Simulation summary

Calculations on NiCo3Si8 (space group Cmmm) (ε_[100] = +4.5%, uniaxial) with GFN1-xTB (tight binding) yield a cell volume per atom of 14.1 Å³ per atom.
With DFT-PBEsol, we obtain for SnMgSb2 (space group Ima2) a cell volume per atom of 26.8 Å³ per atom.
Calculations on TaYO4 (space group P-4m2) (under 9 GPa pressure) with optB88-vdW yield a cell volume per atom of 11.0 Å³ per atom. In experiments on TaYO4 (P2/c) at ambient pressure, the volume is 12.21 Å³/atom (diffraction).
With DFT-PBEsol, we obtain for Hf2TiSiO8 (space group I-4m2) (+2.4% uniaxial strain along [110]) a cell volume per atom of 11.4 Å³ per atom.